Simulation summary

Within r2SCAN, orthorhombic Rh2PbSi (space group Pmmn) is found to have a density of 10.63 g/cm³, an energy above competing phases of 13 meV/atom, a cohesive energy of 5.16 eV/atom and a states at Fermi level of 0.30 per eV per atom. Within r²SCAN+rVV10, the (001) face of tetragonal Tl2Cu3AlSe4 (space group P4_2/mcm) is found to have a semilocal ionisation energy of 3.51 eV and a semilocal electron affinity of 2.72 eV. The (100) face of tetragonal TlAl2AsS2 (space group P-4m2) was studied in HSE06, with the vacuum from r²SCAN+rVV10, where its ionisation energy by HSE06 equals 5.50 eV and its electron affinity by HSE06 equals 3.66 eV. The (10-14) surface of YBO3 (space group R-3c) was studied in r2SCAN, where its surface energy equals 0.92 J/m2. Within VASP (PBEsol with hybrid band edges), WSe2 containing 10^20.6 Nb atoms/cm³, grown at 1100 °C and anion richness 0.5 (0 = anion-poor, 1 = anion-rich) (remark: in holes, at the solubility limit) is found to have a log10 of the doping limit per cm³ of 20.86. ZnSnF6 (space group R-3) was studied in r²SCAN+rVV10, where its density equals 4.89 g/cm³, its energy above competing phases equals -73 meV/atom and its cohesive energy equals 4.03 eV/atom. Within r2SCAN, the (001) face of tetragonal CaHf2Pt2 (space group I4/mmm) is found to have a work function of 1.91 eV. Within HSE06, monoclinic NaLuO2 (space group C2/c) is found to have a calculated band gap of 5.62 eV. Within r²SCAN+D4, the (0001) face of h-BN (space group P6_3/mmc) is found to have a surface energy of 0.17 J/m2. hexagonal LaPoF (space group P6_3/mmc) was studied in r²SCAN+rVV10, where its density equals 8.09 g/cm³, its energy above competing phases equals 3 meV/atom and its cohesive energy equals 5.41 eV/atom. Ge: germanium with 2 C added and 3 Ge removed, structure 2eb4a6 was studied in our DFT code (PBEsol), where its energy from the start equals 0.15 eV. hexagonal BaGaSi (space group P-6m2) was studied in r²SCAN+rVV10, where its volume equals 26.4 Å³/atom. Within HSE06, PtZrS4 (space group P-3m1) is found to have a calculated least direct gap of 1.90 eV. The (11-20) face of trigonal BeGaPTe (space group P3m1) was studied in r²SCAN+rVV10, where its semilocal ionisation energy equals 5.23 eV and its semilocal electron affinity equals 3.74 eV. Within r2SCAN, NaSr3SbO6 (space group R-3c) is found to have a formation energy of -2.59 eV/atom. Within HSE06, monoclinic BaSiAs2 (space group C2/m) is found to have a calculated least direct gap of 1.94 eV. Within r²SCAN+rVV10, orthorhombic Cd2GeO4 (space group Ama2) is found to have a magnetic moment of 0.00 μB/atom. cubic Ba2BiTaO6 (space group Fm-3m) was studied in r2SCAN, where its volume equals 15.9 Å³/atom. orthorhombic PaIr (space group Cmcm) was studied in r2SCAN, where its formation energy equals -0.97 eV/atom. Within r2SCAN, orthorhombic TiGeSb (space group Pnma) is found to have a density of 7.06 g/cm³, an energy above competing phases of 43 meV/atom, a cohesive energy of 4.10 eV/atom and a states at Fermi level of 0.52 per eV per atom. Within r2SCAN, HgF2 (space group Fm-3m) is found to have an electronic permittivity by r2SCAN of 3.40. Within VASP (PBEsol with hybrid band edges), SnSe containing 10^19 Na atoms/cm³, grown at 700 °C and anion richness 0.7 (0 = anion-poor, 1 = anion-rich) is found to have a log10 of the holes per cm³ of 19.45, a log10 of the compensating charge per cm³ of 15.77, a log10 of the solubility per cm³ of 20.34 and a supersaturation of -0.468 eV. 3R-TaSe2 (space group R3m) was studied in rev-vdW-DF2, where its volume equals 22.0 Å³/atom. In experiments on TaSe2 (P63/mmc), the volume is 21.67 Å³/atom (diffraction). tetragonal Ni9Sn2Bi2 (space group I4mm) was studied in r2SCAN, where its density equals 10.34 g/cm³, its cohesive energy equals 4.10 eV/atom and its states at Fermi level equals 0.51 per eV per atom.